Computed values

| formula | space group | method | result | expt. |
|---|---|---|---|---|
| Ga2O3 | R3m | DFT-r2SCAN | gap slope with pressure 41.4 meV/GPa; computed gap slope with log volume -8.84 eV; computed least direct gap slope with log volume -8.84 eV; hydrostatic bulk modulus 213 GPa | Ga2O3 (β, C2/m): bulk modulus = 202 GPa |
| HfZnN₂ | No. 122 | DFT-r2SCAN | gap slope with pressure -8.6 meV/GPa; computed gap slope with log volume 1.32 eV; computed least direct gap slope with log volume 1.22 eV; hydrostatic bulk modulus 154 GPa | - |
| Zr3N4 | Pnma | DFT-r2SCAN | gap slope with pressure 2.1 meV/GPa; computed gap slope with log volume -0.41 eV; computed least direct gap slope with log volume -0.85 eV; hydrostatic bulk modulus 197 GPa | Zr3N4 (I-43d): bulk modulus = 217 GPa (give or take 20, corrected for porosity, by picosecond laser ultrasonics, on a porous, oxygen-bearing polycrystal) |
| BiRbBr₄ | No. 15 | r²SCAN+rVV10 | gap slope with pressure -301 meV/GPa; computed gap slope with log volume 2.56 eV; computed least direct gap slope with log volume 3.41 eV; hydrostatic bulk modulus 8.5 GPa | - |
| Ba2CeCu2S5 | C2/m | DFT-r2SCAN | gap slope with pressure 0.6 meV/GPa; computed gap slope with log volume -0.03 eV; computed least direct gap slope with log volume -0.16 eV; hydrostatic bulk modulus 53.9 GPa | - |
| SnBa₄Te₅ | No. 79 | r²SCAN+rVV10 | gap slope with pressure -76.5 meV/GPa; computed gap slope with log volume 2.42 eV; computed least direct gap slope with log volume 2.19 eV; hydrostatic bulk modulus 31.7 GPa | - |
| R-Nb₂O₅ | No. 12 | DFT-r2SCAN | gap slope with pressure -16.9 meV/GPa; computed gap slope with log volume 2.62 eV; computed least direct gap slope with log volume -1.11 eV; hydrostatic bulk modulus 155 GPa | - |
| SnI₂O₆F₂ | No. 4 | r²SCAN+rVV10 | gap slope with pressure 20.8 meV/GPa; computed gap slope with log volume -0.84 eV; computed least direct gap slope with log volume -0.64 eV; hydrostatic bulk modulus 40.3 GPa | - |
| beta-V₂Mn₂O₇ | - | r²SCAN+U | gap slope with pressure -101 meV/GPa; computed gap slope with log volume 9.51 eV; computed least direct gap slope with log volume 9.72 eV; log moment slope with log volume -0.12; hydrostatic bulk modulus 93.8 GPa | - |
| Sn₄Ca₄Sr₃ | No. 71 | DFT-r2SCAN | gap slope with pressure 34.6 meV/GPa; computed gap slope with log volume -1.09 eV; computed least direct gap slope with log volume -1.09 eV; hydrostatic bulk modulus 31.5 GPa | - |
| Ag₂P₃ | No. 12 | DFT-r2SCAN | gap slope with pressure -42.3 meV/GPa; computed gap slope with log volume 2.99 eV; computed least direct gap slope with log volume 3.62 eV; hydrostatic bulk modulus 70.8 GPa | - |
| MnS₂O₆F₂ | No. 147 | r²SCAN+U+rVV10 | gap slope with pressure -44.0 meV/GPa; computed gap slope with log volume 0.89 eV; computed least direct gap slope with log volume 0.82 eV; log moment slope with log volume 0.00; hydrostatic bulk modulus 20.2 GPa | - |
| TiCl₃ | No. 15 | r²SCAN+U+rVV10 | gap slope with pressure -94.1 meV/GPa; computed gap slope with log volume 1.60 eV; computed least direct gap slope with log volume 1.70 eV; log moment slope with log volume 0.06; hydrostatic bulk modulus 17.0 GPa | - |
| BaP₃ | No. 14 | r²SCAN+rVV10 | gap slope with pressure -46.6 meV/GPa; computed gap slope with log volume 2.07 eV; computed least direct gap slope with log volume 2.01 eV; hydrostatic bulk modulus 44.5 GPa | - |
| C10H5F3N4S | P-1 | r²SCAN+rVV10 | gap slope with pressure -109 meV/GPa; computed gap slope with log volume 1.45 eV; computed least direct gap slope with log volume 1.17 eV; hydrostatic bulk modulus 13.3 GPa | - |
| CsH₃P₂O₆ | No. 2 | DFT-r2SCAN | gap slope with pressure 173 meV/GPa; computed gap slope with log volume -3.40 eV; computed least direct gap slope with log volume -3.62 eV; hydrostatic bulk modulus 19.6 GPa | - |
| C20H40CoN4O12 | P-1 | r²SCAN+rVV10 | gap slope with pressure 5.3 meV/GPa; computed gap slope with log volume -0.06 eV; computed least direct gap slope with log volume 0.01 eV; hydrostatic bulk modulus 12.1 GPa | - |
| Bi₄AgF₁₃ | No. 82 | DFT-r2SCAN | gap slope with pressure -0.4 meV/GPa; computed gap slope with log volume 0.02 eV; computed least direct gap slope with log volume 0.19 eV; hydrostatic bulk modulus 52.5 GPa | - |
| RuMnBa₂O₆ | No. 12 | r²SCAN+U | gap slope with pressure -12.8 meV/GPa; computed gap slope with log volume 1.66 eV; computed least direct gap slope with log volume 1.68 eV; log moment slope with log volume 0.48; hydrostatic bulk modulus 130 GPa | - |
| BaSr3Te4 | Pm-3m | r²SCAN+rVV10 | gap slope with pressure -69.5 meV/GPa; computed gap slope with log volume 2.46 eV; computed least direct gap slope with log volume 2.46 eV; hydrostatic bulk modulus 35.4 GPa | - |
| Y2Pt2S7 | Fd-3m | DFT-r2SCAN | gap slope with pressure 7.0 meV/GPa; computed gap slope with log volume -0.76 eV; computed least direct gap slope with log volume -0.52 eV; hydrostatic bulk modulus 109 GPa | - |
| antiferrodistortive TiSrO₃ | - | DFT-r2SCAN | gap slope with pressure 17.6 meV/GPa; computed gap slope with log volume -3.28 eV; computed least direct gap slope with log volume -3.28 eV; hydrostatic bulk modulus 186 GPa | TiSrO3 (Pm-3m): bulk modulus = 172 GPa |
| LiYB₄H₁₆ | No. 111 | r²SCAN+rVV10 | gap slope with pressure -131 meV/GPa; computed gap slope with log volume 1.47 eV; computed least direct gap slope with log volume 1.51 eV; hydrostatic bulk modulus 11.2 GPa | - |
| ZnBi₂O₆ | No. 162 | DFT-r2SCAN | gap slope with pressure 18.3 meV/GPa; computed gap slope with log volume -2.08 eV; computed least direct gap slope with log volume -1.70 eV; hydrostatic bulk modulus 113 GPa | - |
| SrCaGa4O8 | Imm2 | DFT-r2SCAN | gap slope with pressure 23.6 meV/GPa; computed gap slope with log volume -2.17 eV; computed least direct gap slope with log volume -2.15 eV; hydrostatic bulk modulus 91.9 GPa | - |
| ZnHg₂Te₃ | No. 9 | r²SCAN+rVV10 | gap slope with pressure 69.3 meV/GPa; computed gap slope with log volume -3.19 eV; computed least direct gap slope with log volume -3.19 eV; hydrostatic bulk modulus 46.1 GPa | - |
| Bi₃AlSr₃ | No. 64 | r²SCAN+rVV10 | gap slope with pressure -42.8 meV/GPa; computed gap slope with log volume 1.48 eV; computed least direct gap slope with log volume 1.48 eV; hydrostatic bulk modulus 34.6 GPa | - |
| TiZrS₄ | No. 10 | r²SCAN+rVV10 | gap slope with pressure -143 meV/GPa; computed gap slope with log volume 4.46 eV; hydrostatic bulk modulus 31.3 GPa | - |
| LaCr₃B₄O₁₂ | No. 155 | r²SCAN+U | gap slope with pressure 23.9 meV/GPa; computed gap slope with log volume -4.18 eV; computed least direct gap slope with log volume -4.18 eV; log moment slope with log volume 0.16; hydrostatic bulk modulus 175 GPa | - |
| Ba3Ga2N4 | C2/c | DFT-r2SCAN | gap slope with pressure 10.2 meV/GPa; computed gap slope with log volume -0.78 eV; computed least direct gap slope with log volume -1.53 eV; hydrostatic bulk modulus 76.1 GPa | - |
| TaInCa₂O₆ | No. 12 | DFT-r2SCAN | gap slope with pressure 32.8 meV/GPa; computed gap slope with log volume -5.47 eV; computed least direct gap slope with log volume -6.12 eV; hydrostatic bulk modulus 167 GPa | - |
| RuCaO₄F | No. 12 | DFT-r2SCAN | gap slope with pressure 17.3 meV/GPa; computed gap slope with log volume -0.51 eV; computed least direct gap slope with log volume -0.34 eV; log moment slope with log volume 0.06; hydrostatic bulk modulus 29.7 GPa | - |